r2SCAN predicts that BaIr₂GaSn (P4/nmm) has an atomic volume of 22 A^3/atom.

r2SCAN gives Ni₅Rh₅Ir₂ (C2/m) an atomic volume of 13 A^3/atom.

r2SCAN predicts that Ra2CaWO6 (Fm-3m) has an atomic volume of 15 A^3/atom.

r2SCAN predicts that NbRu₂Zn (P4/mmm) has an atomic volume of 14 A^3/atom.

r2SCAN gives Ca₂PtCu₂ (Immm) an atomic volume of 20 A^3/atom.

r2SCAN predicts that La₃Tl₅ (Cmcm) has an atomic volume of 30 A^3/atom.

r²SCAN+rVV10 predicts that C₁₄H₁₀CuI₂O₅ (P1̄) has an atomic volume of 12 A^3/atom.

r2SCAN gives HfTi₆Sn₄ (R3̄m) an atomic volume of 19 A^3/atom.

r2SCAN gives BaAu3Ga (P4/nmm) an atomic volume of 24 A^3/atom.

r2SCAN gives Ba2Sb2O5 (Pnma) an atomic volume of 21 A^3/atom.

r²SCAN+rVV10 predicts that ZnC2O4·4H2O (P3121) has an atomic volume of 9 A^3/atom. When it is measured, the volume is 10.13 Å³/atom (173 K, diffraction).

r2SCAN predicts that Zr₆RhBi₂ (P6̄2m) has an atomic volume of 23 A^3/atom.